Simulation summary

YInAl₂O₆ (R32) was studied in GGA-PBEsol (remark: doubtful: the cell and its end members may not have kept one structure), where its energy relative to the composition-weighted average of YAlO₃ and InAlO₃ in their R3̄c forms equals 12.98 meV per atom.

Within rVV10, the (001) facet of AlN (aluminum nitride) (Fm3̄m) (8.1 Å film) is found to have a calculated lowest direct bandgap of 2.945 eV. Measurements on AlN (F-43m) find a smallest direct gap of 5.93 eV (film, spectroscopic ellipsometry).

Within revPBE, the (001) facet of LiH (lithium hydride) (Fm3̄m) (4.0 Å film) (remark: doubtful: it includes the strain energy of another functional's geometry) is found to have a surface energy of 0.2 J m-2.

Ag substituting for Cd (Ag_{Cd}) (next to 3 Se and 1 Te) in ordered CdS₀.₂₅Se₀.₂₅Te₀.₅ (R3m) (1 in 16) was studied in r²SCAN, where its ΔE_sub equals 1.7 eV.

MoTe₄Br (P1̄) was studied in r²SCAN, where its calculated bandgap energy equals 1.0 eV.

the pyrite palladium diselenide (010) surface (12.7 Å film) was studied in GGA-PBE, where its D(E) averaged from about 0.2 eV below to about 0.2 eV above EF equals 0.461 states/eV per atom.

SnHfGe₂O₈ (P2) was studied in r²SCAN, where its calculated bandgap energy equals 3.1 eV.

Within vdW-DF-cx, NaLiTaNbO6 (R3) (remark: doubtful: it includes the strain energy of another functional's geometry) is found to have an E_f of -2.7 eV/atom.

the LaIn₃ (111) surface (Pm3̄m) (10.9 Å film) was studied in PBEsol+D3(BJ) (remark: doubtful: it includes the strain energy of another functional's geometry), where its surface energy equals 1.2 J m-2.

the MnVO₄ (100) surface (Pmn2₁) (7.2 Å film) was studied in GGA-PBE, where its D(E) averaged from about 0.2 eV below to about 0.2 eV above EF equals 0.198 states/eV per atom, its DOS spin polarization near EF equals 93.70 % and its highest spin magnetic moment among all atomic sites equals 2.963 μ_B.

Within PBE+D3, Rb₂SnF₆ (rubidium hexafluorostannate) (P3̄m1) is found to have a calculated max. energy gap near EF of 4.865 eV and a calculated energy gap between occupied and unoccupied states of 4.865 eV.

Within GGA-PBEsol, ScTaO₄ (scandium tantalate) (Pc) (remark: doubtful) is found to have a hole effective mass mh* harmonically averaged over directions of 3.580 m_e.

The (010) surface of Zr2TiNbN4 (C2/m) (4.7 Å film) was studied in PET-MAD-S 1.6 (machine-learned potential), where its surface energy equals 2.8 J m-2.

Within GGA-PBE, the (112̄0) facet of WN₂ (tungsten dinitride) (P6₃/mmc) (4.4 Å film) (remark: doubtful: it includes the strain energy of another functional's geometry) is found to have a surface energy of 3.4 J m-2.

Within r²SCAN, LaRu₂P₂ (I4/mmm) is found to have a D(E) averaged from about 0.2 eV below to about 0.2 eV above EF of 0.499 states/eV per atom.

Within PET-OMat-S (machine-learned potential), ordered Pb₃C₂Sn₀.₅Ge₀.₅ (C2) is found to have a bulk modulus of 56 GPa.